Formula & Space group & Case & Theory & Remark & Result & experiment \\
\hline
Zn2PN3 & Cmc2_1 & - & optB88-vdW & - & a-axis lattice constant 9.381 Å; cell length b 5.485 Å; c-axis lattice parameter 4.984 Å & a = 9.378, b = 5.477, c = 4.924 Å (powder X-ray diffraction, on the paper's own axes) \\
rock-salt samarium monosulfide & Fm-3m & 4f in valence & r²SCAN+rVV10 & - & E_form -2.50 eV per atom & formation enthalpy = -103.2 kcal/mol (298 K) \\
siderite (FeCO3) & R-3c & - & r²SCAN+U, under hydrostatic pressure & - & bulk modulus K 119 GPa & bulk modulus = 117 GPa (calcite structure, powder, 300 K, high-pressure XRD) \\
zabuyelite (Li2CO3) & C2/c & - & r²SCAN+D4 & - & static εr 5.3 & static permittivity = 4.9 (monoclinic, at 166 kHz) \\
orthorhombic gadolinium aluminate & - & - & BEEF-vdW & - & V/N 10.7 Å³/atom & volume = 10.38 Å³/atom (295 K, diffraction) \\
α-LiAlSi2O6 & - & - & optB86b-vdW & - & a-axis lattice constant 9.552 Å; cell length b 8.412 Å; c-axis lattice parameter 5.248 Å; angle β between lattice vectors a and c 110.37 deg & a = 9.465, b = 8.393, c = 5.219 Å (single crystal, single-crystal XRD at ambient pressure, on the paper's own axes) \\
Heusler Co2TiAl & - & - & vdW-DF2 & - & E_form -0.63 eV per atom & formation enthalpy = -220 kJ/mol (powder, 298 K, high-temperature direct synthesis calorimetry) \\
VCo3 & P6_3/mmc & - & BEEF-vdW & - & V spin moment 0.84 Bohr magnetons; Co spin moment 1.02 Bohr magnetons & - \\
inverse spinel nickel ferrite & Imma & - & BLYP & - & bulk modulus K 161 GPa & NiFe2O4 (Fd-3m): bulk modulus = 198.2 GPa (single crystal, from measured single-crystal elastic constants) \\
Rb2CuVS4 & Fddd & - & MS2 & - & a-axis lattice constant 5.393 Å; cell length b 13.447 Å; c-axis lattice parameter 23.591 Å & a = 5.448, b = 13.31, c = 23.431 Å (293 K, diffraction, on the paper's own axes) \\
pyromorphite (lead chlorophosphate) & - & - & HSE06+D3 & - & a-axis lattice constant 9.948 Å; c-axis lattice parameter 7.257 Å & a = 9.97, c = 7.32 Å (apatite) \\
γ-Ni31Si12 & - & - & revTPSS & - & E_form -0.55 eV per atom & formation enthalpy = -1850 kJ/mol, or -0.4459 eV/atom \\
perovskite rubidium cobalt fluoride & - & - & RPBE & in its own antiferromagnetic order & net magnetic moment μ 0.00 μB/atom & - \\
CoTiO3 & R-3 & on the r2SCAN+U structure & r²SCAN+U with independent particles and r²SCAN+U's gap, at 589 nm & - & optical index n 2.54; Δn 0.177 & - \\
Tl2Hg3Te4 & C2/c & - & r²SCAN+rVV10 & - & V/N 32.2 Å³/atom & volume = 31.42 Å³/atom (293 K, diffraction) \\
Heusler Fe2MnSi & - & - & r²SCAN0 & - & V/N 13.3 Å³/atom & volume = 10.92 Å³/atom (diffraction) \\